DFT results

Sc<sub>2</sub>AcTmO<sub>6</sub> (Pmc2<sub>1</sub>) was studied in r2SCAN meta-GGA, where its mean atomic volume equals 12.9 Å3/atom.

Within HSE06 hybrid DFT, Ga<sub>3</sub>ZnCdAs<sub>3</sub>S<sub>2</sub> (Cm) is found to have a computed smallest direct band-gap energy E<sub>g</sub>,dir of 1.49 eV.

B<sub>6</sub>Sb (R-3m) was studied in r2SCAN+rVV10, where its bulk elastic modulus equals 170 GPa.

PbCs<sub>4</sub>Ge<sub>3</sub> (P-43n) (temperature: 300) was studied in r2SCAN meta-GGA, where its max. principal κ<sub>L</sub> (300 K, BTE, r2SCAN) equals 0.21 W/m·K, its r2SCAN-BTE orientationally averaged lattice thermal conductivity at 300 K in the isotopically pure limit equals 0.21 W/m·K, its four-phonon scattering rate of heat-carrying phonons normalized to their total rate at 300 K (Boltzmann equation, r2SCAN functional) equals 8.2 %, its phonon mean free path at which the normalized cumulative κ<sub>L</sub> reaches 0.5 (BTE with r2SCAN, T = 300 K) equals 19.3 nm, its r2SCAN-BTE κ<sub>l</sub> ∥ a at 300 K equals 0.21 W/m·K and its κ<sub>lat</sub>,b (300 K, BTE, r2SCAN) equals 0.21 W/m·K.

Within r2SCAN+rVV10, K<sub>3</sub>SbSeS<sub>3</sub> (R3c) is found to have a mean atomic volume of 29.2 Å3/atom.

Cs2MgH2F2 (I4/mmm) (wavelength: 248, thickness: 2000, diameter: 50, bias: 3, gap: HSE06, bands: semilocal) was studied in AMSET (on r2SCAN's bands), where its electron mobility in the photodiode equals 15.7 cm2/V·s and its μ<sub>p</sub> in the photodiode equals 3.0 cm2/V·s.

Within r2SCAN meta-GGA, InAlB<sub>2</sub>O<sub>6</sub> (R-3) is found to have a formation enthalpy of -2.63 eV per atom.

triclinic MoZnO<sub>4</sub> was studied in r2SCAN meta-GGA, where its G equals 28 GPa and its E equals 73 GPa.

Within r2SCAN meta-GGA, NaGa<sub>3</sub>N<sub>6</sub> (Pmn2<sub>1</sub>) is found to have a formation enthalpy of -0.33 eV per atom.

PdZr<sub>2</sub>Hf (Cmcm) was studied in r2SCAN meta-GGA, where its logarithmic average phonon frequency ω<sub>log</sub> in r2SCAN equals 11.5 meV, its clean-limit London penetration depth (r2SCAN) equals 106 nm, its ξ<sub>0</sub> (clean limit, r2SCAN) equals 40 nm, its superconducting gap variation over the Fermi surface (r2SCAN) equals 78 % and its λ⟨ω²⟩ (r2SCAN) equals 157 meV².

Measurements on Sr3As4 (Fdd2) find a volume of 28.30 Å³/atom (diffraction). Sr3As4 (Fdd2) (temperature: 300) was studied in self-consistent phonons (a learned potential corrected by r2SCAN+rVV10, on DFT's structure as the potential relaxed it when warm), where its lowest static mode wavenumber in the superlattice at 300 K from SCPH using an r2SCAN-corrected machine-learned force field equals 35 1/cm, its static-limit frequency of the lowest-lying mode that doubles the unit cell, from SCPH at 300 K with a machine-learned potential corrected to the r2SCAN level equals 35 1/cm, its static frequency of the lowest Γ-point optical phonon at 300 K from SCPH with an r2SCAN-corrected potential equals 58 1/cm, its anharmonicity score σ^A at 300 K from SCPH using an r2SCAN+rVV10-corrected MLIP equals 0.21, its equilibrium volume at 300 K (SCPH, r2SCAN-corrected MLIP) equals 28.64 Å3/atom and its vibrational free energy F<sub>vib</sub> at T = 300 K (SCPH, r²SCAN-corrected ML potential) equals -42.7 meV per atom.

In experiments on Bi2Te2Se (R-3m), the formation enthalpy is -102 kJ/mol (at 298 K, by electromotive force measurements). kawazulite (Bi<sub>2</sub>Te<sub>2</sub>Se) was studied in r2SCAN+rVV10, where its formation enthalpy equals -0.34 eV per atom.

Within r2SCAN meta-GGA, Al<sub>4</sub>Ga<sub>3</sub>AgTl<sub>2</sub>S<sub>12</sub> (P1) is found to have a max. principal κ<sub>L</sub> (300 K, BTE, r2SCAN) of 1.38 W/m·K.

Mg<sub>3</sub>V<sub>2</sub>O<sub>9</sub>H<sub>2</sub> (P-3m1) was studied in r2SCAN+U, where its bulk elastic modulus equals 64 GPa.

Within r2SCAN meta-GGA, the (120) SiP surface (P4<sub>2</sub>/m) is found to have an E<sub>surf</sub> of 0.60 J/m².

Within r2SCAN+rVV10, CuHg3GaTe5 (C2221) is found to have a formation enthalpy of -0.21 eV per atom.

Measurements on V2O5 (Pmmn) find a refractive index of 2.42. Within r2SCAN+U, of the electrons alone, at long wavelengths, V<sub>2</sub>O<sub>5</sub> (P4/n) is found to have a Δn of 0.487 and a refractive index of 2.304.

Within r2SCAN+rVV10, NaSbSe<sub>2</sub> (Fd-3m) is found to have a bulk elastic modulus of 44 GPa.

Within r2SCAN meta-GGA, the (001) K<sub>2</sub>Hf<sub>3</sub>O<sub>8</sub> surface (P-1) is found to have an ionisation energy of 3.45 eV.

Ac<sub>4</sub>As<sub>3</sub> (I-43d) was studied in r2SCAN+rVV10, where its magnetization M equals 0.25 μB per atom.

Within r2SCAN meta-GGA, Li3Mo2N4 (R-3m) is found to have a density ρ of 5.45 g cm⁻³, an energy of cohesion of 4.66 eV per atom and a DOS at the Fermi level of 0.20 per eV per atom.

Within r2SCAN meta-GGA, the (11-20) surface of GaAl4As5 (R3m) is found to have an E<sub>surf</sub> of 0.83 J/m².

As measured, Nb5Li2K3O15 (P4bm) has a band gap of 3.2 eV (298 K). Nb<sub>5</sub>Li<sub>2</sub>K<sub>3</sub>O<sub>15</sub> (P4bm) was studied in HSE06 hybrid DFT, where its computed energy band gap equals 4.16 eV.

AlGaTe<sub>5</sub> (Cm) was studied in an independent-particle absorption spectrum (r2SCAN+rVV10, shifted to HSE06's gap), where its Δn(ω→0) in the IPA equals 0.961, its polarization anisotropy of the absorption onset equals 0.18 eV, its zero-frequency IPA refractive index n(0) equals 3.43, its ε<sub>∞</sub> (IPA) equals 11.78, its photovoltaic efficiency limit for an absorber thickness of 50 nm equals 11.4 % and its computed optical absorption edge minus bandgap equals 0.47 eV.